Calculated properties

rutile germanium dioxide in P4₂/mnm, temperature: 300 by r2SCAN meta-GGA → r2SCAN BTE lattice thermal conductivity along c at 300 K 62.25 W m-1 K-1; vs measured: GeO2 (P42/mnm): thermal conductivity = 52.9 W/(m K) (film, 1100 nm, along c, 300 K, time-domain thermoreflectance)
Be5Ga2N2S5 in R3m, temperature: 300, grain: 20 by r2SCAN meta-GGA → r2SCAN BTE lattice thermal conductivity along c at 300 K 29.63 W m-1 K-1
BaCdO₂ in Pnma, temperature: 300 by r2SCAN meta-GGA → r2SCAN BTE lattice thermal conductivity along c at 300 K 3.43 W m-1 K-1
ZrOS in P213, temperature: 300 by r2SCAN meta-GGA → r2SCAN BTE lattice thermal conductivity along c at 300 K 9.27 W m-1 K-1
zinc germanium nitride in Pmc2₁, temperature: 300, grain: 20 by r2SCAN meta-GGA → r2SCAN BTE lattice thermal conductivity along c at 300 K 72.91 W m-1 K-1
BaSr3In6Ga2Ge15 in R3, temperature: 300 by r2SCAN meta-GGA → r2SCAN BTE lattice thermal conductivity along c at 300 K 0.40 W m-1 K-1
zinc-blende ZnO, temperature: 300 by r2SCAN meta-GGA → r2SCAN BTE lattice thermal conductivity along c at 300 K 52.95 W m-1 K-1; vs measured: ZnO (P63mc): thermal conductivity = 54 W/(m K) (single crystal, along c, 300 K)
K3Bi2V3O12 in C2/c, temperature: 300 by r2SCAN meta-GGA → r2SCAN BTE lattice thermal conductivity along c at 300 K 1.20 W m-1 K-1
HgBeTe₂ in I4̄2d, temperature: 300 by r²SCAN+rVV10 → r2SCAN BTE lattice thermal conductivity along c at 300 K 1.60 W m-1 K-1
Na₂InAlSn₄ in P2₁, temperature: 300 by r2SCAN meta-GGA → r2SCAN BTE lattice thermal conductivity along c at 300 K 1.13 W m-1 K-1
ZnAl2SnP4 in I-4, temperature: 300 by r2SCAN meta-GGA → r2SCAN BTE lattice thermal conductivity along c at 300 K 29.44 W m-1 K-1
LaCd₂ZnP₃ in Cmcm, temperature: 300 by r2SCAN meta-GGA → r2SCAN BTE lattice thermal conductivity along c at 300 K 1.19 W m-1 K-1
Cs5KTi2O7 in P21, temperature: 300 by r2SCAN meta-GGA → r2SCAN BTE lattice thermal conductivity along c at 300 K 0.44 W m-1 K-1
Cs₄Si₄Te₃Se₇ in P2₁3, temperature: 300 by r²SCAN+rVV10 → r2SCAN BTE lattice thermal conductivity along c at 300 K 0.19 W m-1 K-1
Cs2HgSnTe4 in I-42m, temperature: 300 by r²SCAN+rVV10 → r2SCAN BTE lattice thermal conductivity along c at 300 K 0.90 W m-1 K-1
zinc-blende beryllium oxide, temperature: 300, grain: 2 by r²SCAN+rVV10 → r2SCAN BTE lattice thermal conductivity along c at 300 K 470.51 W m-1 K-1; vs measured: BeO (P63mc): thermal conductivity = 209 W/(m K) (311 K)
xenotime yttrium phosphate in I4₁/amd, temperature: 300, grain: 20 by r2SCAN meta-GGA → r2SCAN BTE lattice thermal conductivity along c at 300 K 22.51 W m-1 K-1; vs measured: thermal conductivity = 12.02 W/(m K) (polycrystal, 98% dense, 293 K, from thermal diffusivity and specific heat)
TlInSeS in R3m, temperature: 300 by r²SCAN+rVV10 → r2SCAN BTE lattice thermal conductivity along c at 300 K 0.85 W m-1 K-1
wurtzite germanium carbide in P6₃mc, temperature: 300 by r2SCAN meta-GGA → r2SCAN BTE lattice thermal conductivity along c at 300 K 230.22 W m-1 K-1
CdIn₂SnP₄ in I4̄, temperature: 300 by r²SCAN+rVV10 → r2SCAN BTE lattice thermal conductivity along c at 300 K 23.68 W m-1 K-1
Li₂Zn₂InGaP₄ in Pmm2, temperature: 300 by r2SCAN meta-GGA → r2SCAN BTE lattice thermal conductivity along c at 300 K 8.40 W m-1 K-1
K₂CuAl₃Te₆ in C2/c, temperature: 300 by r2SCAN meta-GGA → r2SCAN BTE lattice thermal conductivity along c at 300 K 0.21 W m-1 K-1
MgCd₂Sb₆ in F222, temperature: 300 by r²SCAN+rVV10 → r2SCAN BTE lattice thermal conductivity along c at 300 K 1.97 W m-1 K-1
VReS₄ in Pmma, temperature: 300 by r²SCAN+rVV10 → r2SCAN BTE lattice thermal conductivity along c at 300 K 55.61 W m-1 K-1
K₂AuAl₃Te₆ in C2/c, temperature: 300 by r2SCAN meta-GGA → r2SCAN BTE lattice thermal conductivity along c at 300 K 0.25 W m-1 K-1
CaSnN₂ in R3̄m, temperature: 300 by r²SCAN+rVV10 → r2SCAN BTE lattice thermal conductivity along c at 300 K 13.38 W m-1 K-1, increase in lattice thermal conductivity on isotopic purification at 300 K (dispersion-corrected r2SCAN) 4.9 %
Cs₄GeSe₄ in P4̄3n, temperature: 300 by r²SCAN+rVV10 → r2SCAN BTE lattice thermal conductivity along c at 300 K 0.42 W m-1 K-1
MgZn3O4 in P63mc, temperature: 300 by r2SCAN meta-GGA → r2SCAN BTE lattice thermal conductivity along c at 300 K 32.41 W m-1 K-1
ZnGa₂GeN₄ in Pmn2₁, temperature: 300, grain: 20 by r2SCAN meta-GGA → r2SCAN BTE lattice thermal conductivity along c at 300 K 94.22 W m-1 K-1
LuSc5Au6Sb8 in I-4, temperature: 300 by r²SCAN+rVV10 → r2SCAN BTE lattice thermal conductivity along c at 300 K 1.08 W m-1 K-1
ordered Ga₀.₅Al₀.₅N in R3m, temperature: 300, grain: 20 by r2SCAN meta-GGA → r2SCAN BTE lattice thermal conductivity along c at 300 K 122.25 W m-1 K-1
Hf2Ti3GeO12 in P-1, temperature: 300 by r2SCAN meta-GGA → r2SCAN BTE lattice thermal conductivity along c at 300 K 2.44 W m-1 K-1